Calculated properties

We ran PBEsol on Al3BN4 (space group P-43m) (+1% biaxial strain parallel to (110), zero out-of-plane strain) and found that its theoretical band gap is 3.2 eV.
When PtSe6SnZr (space group Cm) is calculated with rVV10 (remark: without LO-TO splitting), the top optical phonon is 251 cm⁻¹.
When Mo4NbRu (space group P3m1) is calculated with PBEsol, the density of states within about 0.2 eV of the Fermi level is 0.781 states/eV per atom, the shear modulus (Hill average) is 110.4 GPa, the Young's modulus (Hill average) is 291.2 GPa, the elastic constant C11 is 412.9 GPa, the elastic constant C12 is 199.2 GPa and the elastic constant C13 is 200.4 GPa.
We ran PBEsol on CaO6PbTi2 (space group Pmm2) and found that its volume is 13 Å³ per atom.
We ran M11-L on Na3S4Sb (space group P-43m) (remark: doubtful) and found that its hole mass (harmonic mean over directions) is 2.853 m_e.
We ran LDA on HgMg5Se4Te2 (space group P3m1) (remark: doubtful: it includes the strain energy of another functional's geometry) and found that its energy of formation is -0.9 eV per atom.
We ran PBEsol on Cs2TiBr5I (space group I4mm) and found that its volume is 35 Å³ per atom.
We ran r2SCAN on InN4Sc3 (space group Pm-3m) (P = 2.5 GPa) and found that its volume is 12 Å³ per atom.
We ran HSE06 on CsCl-type MnRh and found that its energy of formation is -0.5 eV per atom.
When BaCaO9Sr2Ta2 (space group P-3m1) is calculated with r2SCAN+D3(BJ), the hole mass (harmonic mean over directions) is 1.406 m_e and the highest zone-centre vibration of the computed cell is 868.4 cm⁻¹.
When epsilon-Ag3Sn (space group Pmmn) ((001) plane strained biaxially by +2%) is calculated with HSE06, the volume is 19 Å³ per atom. Experimentally, unstrained Ag3Sn (Pmmn) has a volume of 18.49 Å³/atom (diffraction).
We ran r2SCAN on CdO2Zn (space group P4/mmm) and found that its density is 7.528 g/cm³, its mean distance to the nearest neighbour is 2.258 Å, its mean distance from Zn to its 6 nearest neighbours is 2.262 Å and its mean distance from Cd to its 6 nearest neighbours is 2.262 Å.
We ran r2SCAN on CaFe2Ge4Ir2Sr (space group C222) and found that its volume is 18 Å³ per atom.
We ran LDA on AlInTe3 (space group Cc) (remark: without LO-TO splitting) and found that its top optical phonon is 346 cm⁻¹.
We ran HSE06 on AlIn2PSb2 (space group Cm) (P = 4 GPa) and found that its theoretical smallest direct gap is 1.270 eV.
When B2Pt6Y (space group P6/mmm) is calculated with optB86b-vdW, the density of states within about 0.2 eV of the Fermi level is 0.291 states/eV per atom.